Ta₂MoSi₂ (P4/mbm, No. 127)
functional: mBEEF
cell volume per atom: 14.8 Å^3/atom

La₂SeO₅ (Aem2, No. 39)
functional: r²SCAN+D3(BJ)
cell volume per atom: 16.5 Å^3/atom

Na₂SiP₂ (Ibam, No. 72)
functional: PBEsol
harmonic mean of the directional hole effective masses: 1.134 m_0
isotropic shear modulus μ (Hill approximation): 12.67 GPa
VRH-averaged elastic modulus E: 33.70 GPa
Hill-averaged Poisson ratio: 0.330
longitudinal sound speed in the polycrystalline material: 4.890 km/s

Al₂Se₂S (Cm, No. 8), cell parameters taken from Ga₂Se₂S
functional: MACE-MPA-0+D3(BJ) (machine-learned potential)
remark: without LO-TO splitting
highest Γ-point phonon frequency: 427 cm⁻¹

Ti3TaN (Pm-3m)
functional: PBEsol
incompressibility: 193 GPa

GaP (P42/mnm)
functional: M11-L
calculated lowest direct bandgap: 1.698 eV
expt.: GaP (F-43m): smallest direct gap = 2.9 eV (0 K)

Ta₂Ti₃VC₃ (P3m1, No. 156)
functional: PBEsol
cell volume per atom: 12.7 Å^3/atom

In3GaTeS3 (Pm)
functional: r²SCAN
wavenumber of the lowest-lying optical phonon at the Brillouin zone centre (negative if imaginary): 42.33 cm⁻¹
direction-averaged optical dielectric constant: 9.229
static refractive index n(0) averaged over directions: 3.038

SnPb3Cl8 (Cm)
functional: PBEsol
harmonic mean of the directional hole effective masses: 2.069 m_0
isotropic shear modulus μ (Hill approximation): 8.98 GPa
VRH-averaged elastic modulus E: 23.99 GPa
highest Γ-point phonon frequency of the simulation cell: 201.8 cm⁻¹
excess enthalpy over a mechanical mixture of P21/m PbCl₂ and P21/m SnCl₂: 1.181 meV per atom
Hill-averaged Poisson ratio: 0.336

NbV₂S₆ (R3̄, No. 148)
functional: r²SCAN+rVV10
total magnetic moment per atom: 0.33 μ_B/atom

TaNbPd10 (C2/m)
functional: HSE06
average DOS within approximately ±0.4 eV of the Fermi level: 0.369 states/eV per atom

YNiSb (F4̄3m, No. 216)
functional: PET-MAD-S 1.6+D3(BJ) (machine-learned potential)
cell volume per atom: 20.7 Å^3/atom
expt.: volume = 20.96 Å³/atom (diffraction)

stibnite (antimony trisulfide), -1% strain applied along the [001] axis
functional: rVV10
wavenumber of the lowest-lying optical phonon at the Brillouin zone centre (negative if imaginary): 19.17 cm⁻¹

AlBAs₂ (P4̄m2, No. 115), (001) plane strained biaxially by -0.75%
functional: PBEsol
remark: without LO-TO splitting
highest Γ-point phonon frequency: 628 cm⁻¹

NaTaOCl₄ (C2, No. 5), (100) plane strained biaxially by -1.6%
functional: r²SCAN+D3(BJ)
cell volume per atom: 21.9 Å^3/atom

K₂TlBiI₄Br₂ (P1, No. 1)
functional: r²SCAN
ε(0): 12.9

CsIrS₂ (R3̄m, No. 166)
functional: PBEsol
θD from the mean sound velocity: 292.2 K

Ca₂FeCo₃Si₂P₂ (C2, No. 5)
functional: PBEsol
wavenumber of the lowest-lying optical phonon at the Brillouin zone centre (negative if imaginary): 169.1 cm⁻¹

Ti2FeH2 (I4/mmm)
functional: r²SCAN+SOC
average DOS within approximately ±0.2 eV of the Fermi level: 0.238 states/eV per atom

MgLuNO (P4/mmm, No. 123)
functional: PBEsol
remark: without LO-TO splitting
highest Γ-point phonon frequency: 523 cm⁻¹

ordered ZnSe₀.₈Te₀.₂ (R3m, No. 160)
functional: SevenNet-0 (machine-learned potential)
cell volume per atom: 24.7 Å^3/atom

Ag3AsSe4 (P-43m), -2.4% biaxial strain in the (111) plane
functional: HISS
cell volume per atom: 25.8 Å^3/atom

Ba3B2Ti3O12 (P-62m), +1.6% biaxial strain in the (0001) plane
functional: r²SCAN
remark: without LO-TO splitting
highest Γ-point phonon frequency: 1293 cm⁻¹

HfNb₂Te₆ (P3̄1m, No. 162)
functional: HSE06+D3(BJ)
average DOS within approximately ±0.2 eV of the Fermi level: 0.447 states/eV per atom

SnC (tin carbide) (P3m1, No. 156), (0001) plane strained biaxially by +1.6%
functional: r²SCAN
wavenumber of the lowest-lying optical phonon at the Brillouin zone centre (negative if imaginary): 38.01 cm⁻¹

Ag5Cu3 (P4/mmm)
functional: PET-OMat-S (machine-learned potential)
remark: without LO-TO splitting
highest Γ-point phonon frequency: 210 cm⁻¹

TaVSn (Imma, No. 74)
functional: MACE-MPA-0 (machine-learned potential)
cell volume per atom: 17.7 Å^3/atom

GeCu₂O₄ (C2/c, No. 15), uniaxial [100] strain of +2.4%, laterally clamped
functional: PBEsol
maximum local spin moment: 0.551 μB
E_strained − E_unstrained: 5.970 meV per atom
uniaxial stress σ (positive in tension): 7.207 GPa
expt.: GeCu2O4 (I41/amd): ordered moment = 0.89 μB (for Cu, roughly, at 2 K, by neutron diffraction, on a powder)

Sc2ZrMg (Pmm2)
functional: OFR2
cell volume per atom: 23.1 Å^3/atom

Rh₂Cu₃ (I4/mmm, No. 139), under an applied pressure of 8 GPa
functional: PET-OMat-S (machine-learned potential)
cell volume per atom: 12.3 Å^3/atom

Hf2SiPTe2 (P-4m2)
functional: rVV10
ΔEf: -0.70 eV atom⁻¹

CdAl₄As₄S (R3m, No. 160), (101̄0) plane strained biaxially by -1%
functional: r²SCAN
remark: without LO-TO splitting
highest Γ-point phonon frequency: 465 cm⁻¹